Computed values

According to PBEsol, GeSi2C2Sn [Imm2] (biaxially strained by +1.5% in the (010) plane, cell otherwise fixed) has a DOS near EF (about ±0.2 eV) of 0.269 states/eV per atom, a strain energy of 6.183 meV per atom and an avg. in-plane stress (+ = tension) of 4.478 GPa.
According to PBEsol, Y3GeN3O2 [Fmm2] (+0.75% biaxial strain in the (001) plane) has an average volume per atom of 12 A^3/atom.
According to r2SCAN+rVV10, IrAl3 [Pm-3m] (remark: doubtful) has a relative energy E_rel (reference: Pmm2 structure) of -47.06 meV per atom.
According to PBEsol, CdInAlO4 [R3m] (-1% uniaxial strain along [11-20]) (remark: doubtful: the differences between the cells may be largely numerical noise or rounding) has a CBM effective mass of 0.22 m₀.
At the PW91 level, BiTaO4 (bismuth tantalate) [I4_1/amd] shows an E_form of -2.2 eV per atom.
According to mBJ, anhydrite (calcium sulfate) (uniaxial strain ε = +0.8% along [100]) (remark: doubtful) has a harmonic average of the effective mass of holes over crystal directions of 5.385 m₀.
At the PBEsol level, AlCuAsCl [R3m] (-2.4% isotropic strain within the (0001) plane) shows a CBM effective mass of 0.19 m₀.
At the r²SCAN level, ZnCd2WN4 [Pc] (+1.5% biaxial strain in the (001) plane) shows a unit-cell parameter a of 5.697 Å, a b lattice parameter of 5.972 Å, a cell parameter along the c axis of 8.839 Å, a D_calc of 7.595 g/cc, a mean nearest-neighbour distance of 1.997 Å and a distance from tungsten to the closest atom in its first coordination shell of 1.871 Å.
According to PBE+D3(BJ), As [Cmce] (+3% uniaxial strain along [001]) has an average volume per atom of 22 A^3/atom. In experiments on unstrained As (Cmce), the volume is 22.43 Å³/atom (diffraction).
According to LDA, Al7Te10 [R32] (-0.5% biaxial strain in the (10-10) plane) (remark: doubtful: the k-points may have missed a band edge, or a crossing of bands) has a CBM effective mass of 0.61 m₀.
At the PBE level, BaCu2As2 [C2/m] shows an E_form of -0.5 eV per atom.
At the PBE+D3(BJ) level, CuSnO2 [P4mm] (-3% uniaxial strain along [100], other dimensions held) shows a theoretical band gap of 0.0 eV.
At the CHGNet 0.3.0 (machine-learned potential) level, FeMnLa2O6 [P4/mmm] (remark: without LO-TO splitting) shows a top zone-centre optical mode of 563 cm-1.
At the GLLB-SC level, SnSiO4 [Pmma] (4.5 GPa) shows a theoretical band gap of 5.6 eV.
According to PBEsol, a nanosheet of GaNaSSe has a mean nearest-neighbour distance of 2.610 Å, a thickness between the outermost atoms of 6.375 Å, a unit-cell parameter a of 3.432 Å and an average of the 4 shortest interatomic distances from the Na site of 2.933 Å.
According to HSE06, SnO2 (tin dioxide) [P6_3/mmc] has a theoretical lowest direct bandgap of 3.159 eV. In the lab, SnO2 (rutile, P42/mnm) shows a band gap of 3.8 eV (powder, UV-vis-NIR diffuse reflectance).
At the PBEsol level, CuNiMn4O8 [F-43m] shows a DOS near EF (about ±0.4 eV) of 0.559 states/eV per atom, a spin polarization near EF of -8.03 % and a maximum site-projected spin moment of 2.602 μB.
At the PBEsol level, Sc3InGa2N6 [P3m1] shows a θD from the mean sound velocity of 645.1 K.
According to PET-OMAD-S (machine-learned potential), rhombohedral perovskite potassium niobate (biaxially strained by +1.6% in the (0001) plane, cell otherwise fixed) (remark: without LO-TO splitting) has a top zone-centre optical mode of 556 cm-1. Experiment gives unstrained KNbO3 (R3m) a highest zone-centre phonon of 600 cm⁻¹ (A1(TO) frequency).
At the r²SCAN level, Pb2ZrTiO6 [Amm2] shows a harmonic average of the effective mass of holes over crystal directions of 0.575 m₀.
According to PBEsol+SOC, CsCl-type CsI [Pm-3m] has a CBM effective mass of 0.28 m₀. Experiment gives it an electron mass of 0.42 m_e (CsCl type, band mass, not polaron mass).
At the RPBE level, InNi2Sb [Pmn2_1] (uniaxial strain ε = -4.5% along [001]) shows an average volume per atom of 17 A^3/atom.
According to BLYP, TiHf [Pmm2] (on the lattice of TiNb) has a DOS near EF (about ±0.2 eV) of 1.247 states/eV per atom.
At the PBEsol level, NiPtCo2 [P4/mmm] shows a bulk modulus B of 241 GPa.
At the PBE+D3(BJ) level, ZrHfS2Se2 [P-3m1] shows a unit-cell parameter a of 3.664 Å, a cell parameter along the c axis of 11.83 Å, a D_calc of 5.939 g/cc and a mean nearest-neighbour distance of 2.611 Å.
According to r²SCAN, HfAl2BaO6 [P4/mmm] has an average volume per atom of 10 A^3/atom.
At the LDA level, Ni3Pd4Co3 [Cm] (uniaxial strain ε = -2.4% along [100]) shows a net spin moment of 0.9 μB/atom.
According to PBEsol, Mg2SbCl [P3m1] (remark: doubtful) has a harmonic average of the effective mass of holes over crystal directions of 0.247 m₀.
At the mBJ level, Ag3AsSe3 [R3c] (+0.75% isotropic strain within the (0001) plane) shows a harmonic average of the effective mass of holes over crystal directions of 0.387 m₀.
According to PBEsol, BaSrTi2O6 (BST50) [Amm2] has a unit-cell parameter a of 3.928 Å, a b lattice parameter of 7.867 Å, a cell parameter along the c axis of 7.971 Å, a D_calc of 5.619 g/cc and a mean nearest-neighbour distance of 2.080 Å.
At the GW (G0W0 from PBE) level, layered hexagonal aluminum nitride (10 GPa) shows a theoretical band gap of 5.1 eV. Experiment gives AlN (P63mc) at ambient pressure a band gap of 6.02 eV (298 K, direct).
According to SevenNet-0 (machine-learned potential), Pb2AlNbO6 [P4/mmm] has a stiffness matrix element C44 of 87.72 GPa, a VRH Poisson's ratio of 0.281, an isotropic aggregate VP of 5.865 km s⁻¹, a vt (polycrystal) of 3.236 km s⁻¹ and a θD from the mean sound velocity of 460.4 K.